Calculated properties

Mn6AlGaC2 (space group P4/mmm) by GGA-PBE -> N(E) within ~0.2 eV of E_F 0.768 states/eV per atom, spin polarization near the Fermi level -40.59 %, largest atomic spin magnetic moment 1.708 μ_B
YRu3Si2 (space group P6/mmm), -1.5% (10-10) biaxial strain by GGA-PBEsol (remark: doubtful) -> N(E) within ~0.2 eV of E_F 0.764 states/eV per atom
FeRhPtAl (space group Pmmm), pressure: 3 GPa by GGA-PBEsol -> lattice constant a 3.369 Å, lattice parameter b 3.977 Å, c 3.978 Å, volumetric mass density 11.86 g/cm^3, nearest-neighbor distance averaged over all atoms 2.606 Å, shortest Rh–neighbor distance in the first coordination shell 2.606 Å
ordered In0.25Ga0.75Se0.5S0.5 (space group P3m1) by MACE-MPA-0+D3(BJ) (machine-learned potential) -> bulk modulus B 36 GPa
BaSnO2S (space group P4/mmm), at 10 GPa by r2SCAN meta-GGA -> atomic volume 17 Å³ per atom
ordered Mg0.5Cd0.5Te0.75Se0.25 (space group C2) by PET-MAD-S 1.6 (machine-learned potential) -> atomic volume 33 Å³ per atom
ordered HgSe0.25S0.25Te0.5 (space group P4/mmm) by r2SCAN meta-GGA -> atomic volume 25 Å³ per atom
magnesium antimonide (space group P-3m1) by GGA-PBEsol -> elastic stiffness constant C44 16.69 GPa, Hill-averaged Poisson ratio 0.317, polycrystalline P-wave velocity 4.167 km s⁻¹, v_t (polycrystal) 2.158 km s⁻¹, θ_D from the mean sound velocity 243.3 K; vs experiment: longitudinal speed of sound 3.79 km/s, transverse speed of sound 1.984 km/s (polycrystal, resonant ultrasound spectroscopy), Debye temperature 241 K (single crystal, calorimetric, T^3 term of low-temperature heat capacity)
ZrTi2N3 (space group Immm) by WC -> formation energy per atom -2.2 eV per atom
Ba2CdGeO5 (space group Pmm2) by r2SCAN meta-GGA -> lattice constant a 4.068 Å, lattice parameter b 8.458 Å, c 4.413 Å, volumetric mass density 5.902 g/cm^3, nearest-neighbor distance averaged over all atoms 2.115 Å, shortest O–neighbor distance in the first coordination shell 1.732 Å
lutetium niobate (space group P-4m2) by GGA-PBE -> volumetric mass density 8.127 g/cm^3, nearest-neighbor distance averaged over all atoms 2.068 Å, lattice constant a 3.563 Å, c 5.342 Å, average of the 4 shortest interatomic distances from the Lu site 2.129 Å
CoPtNi2Al4 (space group I4/mmm), -1% biaxial strain in the (001) plane by GGA-PBEsol -> N(E) within ~0.2 eV of E_F 0.531 states/eV per atom, spin polarization near the Fermi level -23.31 %, largest atomic spin magnetic moment 0.729 μ_B
TiSnSi2O8 (space group Pm) by GGA-PBEsol -> volumetric mass density 5.098 g/cm^3, nearest-neighbor distance averaged over all atoms 1.845 Å, lattice constant a 4.401 Å, lattice parameter b 2.882 Å, c 9.008 Å, lattice parameter β (conventional cell) 90.03 deg
ordered Mg0.5Zn0.5O (space group R3m) by GGA-PBEsol -> atomic volume 12 Å³ per atom
In3P2As (space group I-4m2), -0.8% (100) biaxial strain by GFN1-xTB (tight binding) -> atomic volume 27 Å³ per atom
alpha-PbO2-type titanium dioxide, uniaxially strained by +1% along [001] by GGA-PBEsol (remark: without LO-TO splitting) -> top zone-centre optical mode 804 cm^-1; vs experiment: unstrained TiO2 (rutile, P42/mnm): highest zone-centre phonon 826 cm⁻¹ (Raman-active B2g mode)